Computed values

Formula  Symmetry  System  Functional  Remark  Result  observed
tetragonal Cu2CdGaO4  I-42m  -  DFT (r2SCAN)  the magnetic order is undecided  largest atomic moment 0.30 μB; magnetisation 0.00 T; size of the spin polarisation at Fermi level 0.00 %; lead of parallel spins over the best other order -4 meV per magnetic atom  -
alpha-germanium(II) sulfide  -  -  r²SCAN+rVV10  -  volume 21.1 Å³/atom  volume 20.54 Å³/atom (diffraction)
hexagonal Cu4S3  P63/m  -  DFT (PBEsol)  -  formation energy -0.18 eV/atom  -
rhombohedral GdAlTi15Ge15O48  R3  -  r²SCAN+U+rVV10  -  bulk modulus 56 GPa  -
Zr9O2N4  P-3c1  (11-26) surface  DFT (r2SCAN)  -  surface energy 2.11 J/m2  -
monoclinic CeZr6Sn16TcO48  C2/m  -  PBE0  -  density 6.54 g/cm³; energy above competing phases 113 meV/atom  -
hexagonal Na2Ba4C12H7  P-6m2  -  r²SCAN+rVV10  -  density 3.53 g/cm³; energy above competing phases 40 meV/atom; cohesive energy 5.08 eV/atom; states at Fermi level 0.19 per eV per atom  -
monoclinic sodium triniobate  P21/m  -  r²SCANh  -  volume 15.1 Å³/atom  NaNb3O8 (Pmmn): volume 14.05 Å³/atom (diffraction)
orthorhombic Ta5Nb2Te  Pmmm  -  DFT (r2SCAN)  -  density 13.71 g/cm³; energy above competing phases 59 meV/atom; cohesive energy 6.94 eV/atom; states at Fermi level 0.73 per eV per atom  -
BeNb4S4  I4/mcm  no spin  DFT (r2SCAN)  -  formation energy -0.93 eV/atom  -
bismuthinite (bismuth trisulfide)  Pnma  -  an optimally tuned hybrid (PBE-based)  -  tuned share of exact exchange at short range 19.4 %; spread of the Wannier function that it's tuned on 3.12 Å²  -
triclinic TlBi11O6F24  P1  -  hybrid DFT (HSE06)  -  computed band gap 4.03 eV  -